C2K2Pd (P-3m1) (-2.25% biaxial strain in the (10-10) plane) was studied in DFT (PBE), where its computed VBM–CBM gap equals 1.2 eV. In the lab, C2K2Pd (P-3m1) shows an optical gap of 2.55 eV (at the absorption edge's inflection point, at an unstated temperature, by diffuse reflectance, on a powder).
Within r2SCAN meta-GGA, CdGa4O8Zn (F-43m) (+3% uniaxial strain along [001]) is found to have a computed VBM–CBM gap of 2.6 eV.
An isolated sheet of tungsten disulfide (WS2) (+3% uniaxial strain along a shortest lattice vector) was studied in PBE0@PBE, where its computed VBM–CBM gap equals 2.7 eV.
Within revPBE+D3(BJ), Al3As5In2 (R3m) is found to have a computed VBM–CBM gap of 1.0 eV.
GeP4Si2 (P21/m) (+4.5% uniaxial strain along [001]) was studied in r2SCAN meta-GGA, where its computed VBM–CBM gap equals 0.0 eV.
half-Heusler PdSbSc (+0.75% biaxial strain in the (110) plane) was studied in GW (G0W0@PBE), where its computed VBM–CBM gap equals 0.4 eV. In the lab, unstrained PdSbSc (F-43m) shows a band gap of 0.23 eV.
Within DFT (PBE), IrCoNi6Si8 (Pm) is found to have a computed VBM–CBM gap of 0.0 eV.
Within GW (G0W0@PBE), h-boron nitride (P63/mmc) (-1.5% biaxial strain in the (0001) plane) is found to have a computed VBM–CBM gap of 5.2 eV. As measured, unstrained BN (hexagonal (α-BN), P63/mmc) has a band gap of 6.0 eV (approximate).
Within HSE06@PBE, an isolated sheet of tin dioxide (SnO2) is found to have a computed VBM–CBM gap of 4.1 eV.
Within rVV10, A15 GeV3 (Pm-3n) (on the lattice of V3Si) is found to have a computed VBM–CBM gap of 0.0 eV. In the lab, unstrained GeV3 (Pm-3n) shows a band gap of 0 eV (a metal, no gap).
N5Nb3Ta2 (Cm) (+2% biaxial strain in the (001) plane) was studied in DFT (PBE), where its computed VBM–CBM gap equals 0.0 eV.
Within MS2, MnCoF4 (Cmmm) (+1.6% uniaxial strain along [100]) is found to have a computed VBM–CBM gap of 1.5 eV.